Computed values

Crystal	Symmetry	System	Theory	Remark	Result	lab value
rock-salt sodium fluoride	Fm3̄m, cubic	Hg substituting for Na (Hg_Na), 1 in 16	HSE06@PBE	doubtful	theoretical maximum bandgap in the neighbourhood of the Fermi energy 3.629 eV	undoped NaF (Fm-3m): band gap = 11.5 eV
GeSi₂O₆	C2, monoclinic	-	r²SCAN	-	theoretical maximum bandgap in the neighbourhood of the Fermi energy 5.414 eV; theoretical gap between the highest occupied and lowest unoccupied levels 5.414 eV	-